Ba2ScNbO6 in C2/m, on the lattice of Sr2ScNbO6
functional: DFT-HSE06
calculated smallest valence-to-conduction band gap at the same k-point: 4.356 eV

Zn3Mg4O7 in I4/mmm
functional: r2SCAN+D3(BJ)
calculated smallest valence-to-conduction band gap at the same k-point: 3.550 eV

CuAl3P2Se2 in P-4m2
functional: DFT-r2SCAN
calculated smallest valence-to-conduction band gap at the same k-point: 1.216 eV

Ca4AsSbO in I4mm, (100) biaxial strain, ε_∥ = +1.6%, ε_⊥ = 0
functional: PBEsol+D3
calculated smallest valence-to-conduction band gap at the same k-point: 1.258 eV

ZnAl2Se4 (zinc aluminum selenide) in I-4
functional: DFT-PBEsol
calculated smallest valence-to-conduction band gap at the same k-point: 2.192 eV
observed: band gap = 3.68 eV (single crystal, 10 K, direct, from A exciton series limit, E||c, excitonic reflection spectra)

LuCsO2 in P63/mmc
functional: PBEsol+D3(BJ)
calculated smallest valence-to-conduction band gap at the same k-point: 2.819 eV

BiBa4SbO8 in Cmmm
functional: DFT-PBEsol
calculated smallest valence-to-conduction band gap at the same k-point: 1.982 eV

Se (selenium) in Cmcm
functional: B1WC
calculated smallest valence-to-conduction band gap at the same k-point: 1.654 eV
observed: Se (P3221): smallest direct gap = 1.95 eV (at an unstated temperature)

SrTe (strontium telluride) in P63/mmc, uniaxial [11-20] strain of +1.2%
functional: DFT (LDA)
calculated smallest valence-to-conduction band gap at the same k-point: 1.991 eV
observed: unstrained SrTe (Fm-3m): smallest direct gap = 3.6 eV (optical spectroscopy)

rock-salt sodium bromide in Fm-3m, under an applied pressure of 3 GPa
functional: GW (G0W0 from PBEsol)
calculated smallest valence-to-conduction band gap at the same k-point: 7.032 eV
observed: NaBr (Fm-3m) at ambient pressure: band gap = 7.1 eV

Hf2SnS4Se2 in P-3m1
functional: DD-r2SCANH
calculated smallest valence-to-conduction band gap at the same k-point: 2.017 eV

Mg5SSe4 in I4/mmm, (001) biaxial strain, ε_∥ = +1.5%, ε_⊥ = 0
functional: DFT-r2SCAN
calculated smallest valence-to-conduction band gap at the same k-point: 2.665 eV